Simulation summary

We ran r2SCAN on triclinic SnSi5C6 (No. 1) and found that its volume is 11.7 A^3/atom.
When rhombohedral SiP (No. 166) is calculated with evGW0@PBEsol, the computed smallest valence-to-conduction band gap at the same k-point is 2.719 eV. Experiment gives SiP (Cmc21) a band gap of 1.71 eV.
We ran PBEsol on rhombohedral Sc2O3 (No. 148) and found that its volume is 12.1 A^3/atom. In experiments on Sc2O3 (Ia-3), the volume is 11.92 Å³/atom (diffraction).
When tetragonal ordered InSb0.5As0.5 (No. 115) is calculated with r2SCAN+D3(BJ), the formation energy per atom is -0.27 eV per atom.
When tetragonal MoGeSi (No. 107) is calculated with LDA, the second-order elastic constant C33 is 440.6 GPa, the second-order elastic constant C44 is 180.1 GPa, the Poisson's ratio (Voigt–Reuss–Hill average) is 0.182, the longitudinal sound velocity vl (polycrystalline) is 7.364 km/s, the polycrystalline transverse sound velocity is 4.589 km/s and the Debye temperature from elastic constants is 627.8 K.
We ran r2SCAN on beta-MgAgSb (+2.25% biaxial strain parallel to (100)) (remark: without LO-TO splitting) and found that its highest Γ-point phonon frequency is 188 cm^-1.
When hexagonal ZrTa2SiC2 (No. 186) is calculated with r2SCAN, the formation energy per atom is -0.75 eV per atom.
We ran Stillinger-Weber (force field) on monoclinic ordered Hg0.5Cd0.5Te (No. 8) (remark: without LO-TO splitting) and found that its highest Γ-point phonon frequency is 196 cm^-1.